Calculated properties

With vdW-DF-cx, we obtain for InBSb2 in #115 (under uniaxial strain of +2% in the [100] direction) a V/N of 26 A^3/atom.
With PBEsol, we obtain for CsAuTe2Se in C2/c a direction-averaged hole mass mh (harmonic mean) of 0.384 mₑ, a VRH shear modulus G of 6.38 GPa, a Young's modulus E in the Hill approximation of 16.90 GPa, a highest Γ-point phonon frequency of the simulation cell of 189.9 cm-1, a formation energy referenced to the C2/c phases of CsAuSe3 and CsAuTe3 of 7.827 meV/atom and a Hill-averaged Poisson ratio of 0.325.
With PBEsol, we obtain for CsKCd2OSe2 in #8 a polycrystalline longitudinal elastic wave velocity vl of 2.819 km/s, a shear sound speed (polycrystalline) of 1.584 km/s and a θD^el of 175.0 K.
Calculations on HgF2 (mercuric fluoride) in #62 (ε = +3% along [100], all other strain components zero) with PBEsol yield a total energy per atom referenced to zero strain of 4.560 meV/atom and a σ_uniaxial (tensile > 0) of 3.645 GPa.
Calculations on Cs2TeCl4I2 in #139 with PBEsol yield a V/N of 36 A^3/atom.
With HSE06, we obtain for the Hf-Ru-Pd compound Hf2RuPd in #123 a calculated band gap of 0.0 eV.
Calculations on cadmium zinc sulfide (CdZnS2) in #115 with HSE06 yield a calculated band gap of 2.4 eV.
With r2SCAN+D3(BJ), we obtain for SrSnSeO6 in #149 (using the CaSnSeO6 cell parameters) a lowest zone-centre optic mode frequency (negative when imaginary) of 92.01 cm-1, a ⟨ε∞⟩ of 3.412, a mean long-wavelength refractive index of 1.847 and a refractive index difference ne − no of -0.163.
Calculations on InB3P3Sb in #156 with PBEsol (remark: without LO-TO splitting) yield an ω_max(Γ) of 737 cm-1.
Experimentally, NaAlH4 (I41/a) has a volume of 11.92 Å³/atom (diffraction). Calculations on NaAlH4 (sodium alanate) in #63 with PBEsol yield a V/N of 13 A^3/atom.
With r2SCAN, we obtain for scheelite-type barium tungstate in #88 (-2% (001) biaxial strain) a total energy per atom referenced to zero strain of 4.929 meV/atom and an average of the two in-plane principal stresses (tension taken as positive) of -2.405 GPa.
Calculations on the Zr-Pd compound Zr2Pd in #69 with PBEsol+DMFT yield a largest local d moment surviving at long times in the paramagnet of 0.026 μB, a highest instantaneous on-site magnetic moment of the d electrons of 0.795 μB and a mass enhancement factor of 1.010.
With PBEsol on HSE06 bands+SOC, we obtain for cubic Sr2Si in Fm-3m (-0.8% biaxial strain in the (001) plane) an isotropically averaged electron mobility μe at 300 K of 68.31 cm2/V·s, a mean electron mobility in the plane of strain at 300 K of 65.81 cm2/V·s, an electron mobility perpendicular to the strained plane at 300 K of 73.30 cm2/V·s, a directionally averaged hole mobility at 300 K of 19.52 cm2/V·s, a mean mobility of holes parallel to the strained plane at 300 K of 20.14 cm2/V·s and a hole mobility perpendicular to the strained plane at 300 K of 18.28 cm2/V·s.
With r2SCAN, we obtain for magnesium zinc oxide (Mg3Zn2O5) in #139 ([001], [100] shear strain component = +1.8%) an average κL at 300 K of 14.04 W/m-K, an in-plane (⊥ c) lattice thermal conductivity at 300 K of 15.31 W/m-K and an isotropic average of the lattice thermal conductivity tensor at 300 K in the absence of isotopic disorder of 14.35 W/m-K.
Calculations on CsKRb2Na4Te4 in #107 with r2SCAN+D4 (remark: doubtful) yield a direction-averaged hole mass mh (harmonic mean) of 1.108 mₑ.
With r2SCAN, we obtain for Pb6SSe3Te2 in C2/m an E_form of -0.6 eV per atom.